DFT results

We ran BEEF-vdW on the (110) surface plane of CuZnBi [#216] (t_film = 10.9 Å) (remark: doubtful: it includes the strain energy of another functional's geometry) and found that its surface energy is 0.47 J/m².
We ran LDA on neutral antisite Zn on the Pd sublattice (Zn(Pd)) (next to 4 Cu, 6 Pd and 4 Zn) in Pd₃CuZn₂ [#123] (relative to the pure elements, supercell of 24 atoms) (remark: doubtful: it includes the strain energy of another functional's geometry) and found that its formation energy is 0.69 eV.
When Pt₄Sn [#87] is calculated with PET-OMat-S (machine-learned potential), the volume is 16.6 Å³ per atom.
When VWB₂ [#38] is calculated with LDA, the density of states within about 0.4 eV of the Fermi level is 0.428 states/eV per atom.
When Sr2CaIn2As4 [C2/m] is calculated with PET-OMat-S (machine-learned potential), the highest zone-centre vibration of the computed cell is 213.2 cm⁻¹ and the energy of mixing from Sr3In2As4 and Ca3In2As4 in the C2/m structure is -4.629 meV/atom.
We ran GW (G0W0 from r²SCAN) on a P-for-N substitution (P(N)) (site 5 of 8) in YSc₃Al₄N₈ [#8] (x_P = 12.5%) and found that its calculated widest gap near the Fermi level is 2.139 eV and its calculated gap between filled and empty levels is 2.139 eV.
We ran MS1 on a sheet of InCrS3 [Cmc21] (2 layers) and found that its electron affinity is 4.64 eV.
We ran MACE-MPA-0+D3(BJ) (machine-learned potential) on a two-dimensional crystal of InGaSe₂ [#25] (1-layer) and found that its cleavage energy is 0.28 J/m².
When Ba₂VSe₄ [#11] is calculated with r2SCAN, the magnetic moment is 0.14 μB per atom.
When the (001) surface plane of perovskite scandium chromite (t_film = 7.5 Å) is calculated with HISS (remark: not the ground state), the ionization energy is 7.06 eV.
We ran r2SCAN on a neutral interstitial O atom (Oᵢ) in Ni₃Fe [#8] (cell size N_atoms = 32) and found that its density of states within about 0.4 eV of the Fermi level is 0.853 states/eV per atom, its spin polarisation near the Fermi level is -66.47 %, its net spin moment of the cell is 40.83 μB and its largest spin moment on one atom is 3.071 μB.
Experiment gives TeO3 (R-3c) a volume of 11.35 Å³/atom (diffraction). We ran MACE-MPA-0 (machine-learned potential) on β-tellurium(VI) oxide and found that its volume is 12.2 Å³ per atom.
We ran r²SCAN+rVV10 on Ni₇Cu₃ [#12] and found that its density of states within about 0.2 eV of the Fermi level is 0.879 states/eV per atom, its spin polarisation near the Fermi level is -64.94 % and its largest spin moment on one atom is 0.669 μB.
When Hf substituting for Cu in SrCu2O3 [Cmmm] (1 in 12) is calculated with r2SCAN, the density of states within about 0.4 eV of the Fermi level is 0.297 states/eV per atom.
We ran HSE06 on a Mn-for-Pt substitution (Mn(Pt)) in tetragonal diplatinum silicide (1 in every 16 substituted) and found that its substitution energy is 2.45 eV.
We ran PBEsol on a (0001) thin film of Ta₅Mo₂ (approximately 13 Å thick, {111} in cubic notation, with niobium replacing the outermost tantalum) and found that its work function is 3.63 eV.